DFT results

At the GGA-PBEsol level, HgGa<sub>4</sub>As<sub>4</sub>Se (R3m, rhombohedral) shows an atomic volume of 23.7 Å³/atom.
Experimentally, Ti2Pd (I4/mmm) has a volume of 16.00 Å³/atom (diffraction). At the GGA-PBEsol level, C11b Ti<sub>2</sub>Pd shows an atomic volume of 15.5 Å³/atom.
According to rev-vdW-DF2, PdNiGe (P4/nmm) (+1% uniaxial strain along [001]) has an atomic volume of 14.0 Å³/atom.
According to GGA-PBEsol, InAl2As3 (Imm2) (-1.2% biaxial strain in the (001) plane) has an atomic volume of 24.2 Å³/atom.
At the SevenNet-l3i5 (machine-learned potential) level, HfAl<sub>2</sub>Si (I4/mmm, tetragonal) shows an atomic volume of 16.7 Å³/atom.
At the HISS level, LaCuIn<sub>2</sub>Si (Imm2, orthorhombic) shows an atomic volume of 21.9 Å³/atom.
Experimentally, Si (Ia-3) has a volume of 18.26 Å³/atom (diffraction). At the modified Tersoff (force field) level, Si (silicon) (Ia-3, cubic) shows an atomic volume of 18.1 Å³/atom.
According to HSE06, BaPbGa<sub>2</sub>Al<sub>2</sub>Se<sub>8</sub> (P422, tetragonal) has an atomic volume of 27.9 Å³/atom.